At the DFT-LDA level, Li2AuSb [F-43m] shows a DOS within ~0.2 eV of EF of 0.073 states/eV per atom. In the lab, AuBr (I41/amd) at ambient pressure shows a volume of 27.85 Å³/atom (diffraction). At the MACE-MPA-0 (machine-learned potential) level, gold monobromide [I41/amd] (at p = 4 GPa) shows a V/N of 26 Å^3/atom. According to RPBE, GeSi2O6 [C2] has a theoretical Eg (direct) of 5.154 eV. According to DFT-LDA, BaCaHfTiO6 [I-4] has an electron band mass of 1.77 m₀. According to PET-OMat-S (machine-learned potential), Ti2PdNiSi2 [P21/m] has a V/N of 14 Å^3/atom. According to SCAN, TiNbO4 [R-3m] (same cell size and shape as HfNbO4) has a DOS within ~0.2 eV of EF of 0.736 states/eV per atom, a spin polarization near the Fermi level of 99.99 % and a maximum spin magnetic moment on a single atom of 0.554 μ_B. According to PBE+D3(BJ), CdAl2SnO6 [P-3m1] has a density of 5.396 g/cm3, an average nearest-neighbor distance of 1.924 Å, a unit-cell parameter a of 3.188 Å, a c lattice constant of 13.32 Å and a mean Cd-site bond distance (CN = 6) of 2.279 Å. At the DFT-LDA level, WNi2Al [Fm-3m] (same cell size and shape as TiNi2Al) shows a DOS within ~0.2 eV of EF of 0.639 states/eV per atom, a mean Fermi velocity ⟨vF⟩ of 4.074 10⁵ m/s and a maximum spin magnetic moment on a single atom of 0.000 μ_B.